* rhombohedral Hf2CO2 in No. 166: r2SCAN+rVV10 density ρ 10.09 g/cm^3, energy above the convex hull of competing phases 240 meV per atom, crystal binding energy relative to isolated atoms 7.88 eV/atom
* triclinic Al2SiO5 in No. 2: HSE06 hybrid DFT calculated band gap 6.82 eV; vs lab value: Al2SiO5 (Pnma): band gap = 9.1 eV (single crystal, XPS valence edge plus core-level electron energy loss onset)
* rhombohedral ZnNi3Sm2 in No. 166: DFT (PBE) density ρ 8.86 g/cm^3, energy above the convex hull of competing phases 70 meV per atom, Fermi-level density of states 0.79 per eV per atom
* CsPbLuF6 in P3m1: r2SCAN meta-GGA mean atomic volume 17.4 Å³/atom
* hexagonal IrLaSbH2 in No. 194: r2SCAN meta-GGA density ρ 9.61 g/cm^3, crystal binding energy relative to isolated atoms 4.48 eV/atom, Fermi-level density of states 0.26 per eV per atom
* rhombohedral HfZn2Ca2N4 in No. 166: HSE06 hybrid DFT calculated band gap 1.66 eV
* tetragonal AgMg7 in No. 123: r2SCAN meta-GGA mean atomic volume 21.5 Å³/atom
* orthorhombic LaBaLiTe3 in No. 63: DFT (PBE) mean atomic volume 35.2 Å³/atom
* monoclinic WNbCr2O8 in No. 3: r2SCAN meta-GGA mean atomic volume 10.6 Å³/atom
* rhombohedral Ta3As2Te2 in No. 160: r2SCAN+rVV10 energy barrier for interlayer sliding 1.61 meV/Å^2, sliding energy barrier (higher value if there are two interlayer gaps) 1.61 meV/Å^2
* orthorhombic HgAgCs4O4 in No. 65: r2SCAN meta-GGA net magnetization 0.10 μ_B/atom
* rhombohedral FeLi2SbO6 in No. 146: r2SCAN+U (remark: the magnetic order is undecided) highest magnetic moment on any atom 2.70 μB, μ_0M_s 0.34 T, magnetic energy difference ΔE = E_other − E_FM (lowest-energy other order) 0.0 meV per magnetic atom
* Li3SbO4 in I4/mmm: r2SCAN meta-GGA net magnetization 0.00 μ_B/atom
* Ni6BeSi2 in P-62m, no spin: r2SCAN meta-GGA K_0 220 GPa
* monoclinic AuRbSeO4 in No. 11: r2SCAN+rVV10 net magnetization 0.00 μ_B/atom
* orthorhombic FeK3O4 in No. 62: r2SCAN+U heat of formation -1.52 eV/atom
* Y6NiIn2 in Immm: r2SCAN meta-GGA heat of formation -0.40 eV/atom
* trigonal Ga2NiLi3 in No. 156: r2SCAN meta-GGA mean atomic volume 13.1 Å³/atom
* CsPb2F5 in I-4m2: PBE0 net magnetization 0.00 μ_B/atom
* monoclinic BaB2F8 in No. 12: r2SCAN meta-GGA barium p-band centre (occupied states only) -8.41 eV
* triclinic Cr2Mn2NiO8 in No. 1: r2SCAN meta-GGA (remark: the magnetic order is undecided) net magnetization 0.15 μ_B/atom
* monoclinic GaBeOs2V4 in No. 6: r2SCAN meta-GGA density ρ 10.75 g/cm^3, energy above the convex hull of competing phases 45 meV per atom, crystal binding energy relative to isolated atoms 5.53 eV/atom, Fermi-level density of states 0.49 per eV per atom
* monoclinic Cr2NaO5 in No. 15: r2SCAN+U calculated band gap 0.00 eV
* Cd4CrTe5 in I-4: DFT (PBE) mean atomic volume 35.0 Å³/atom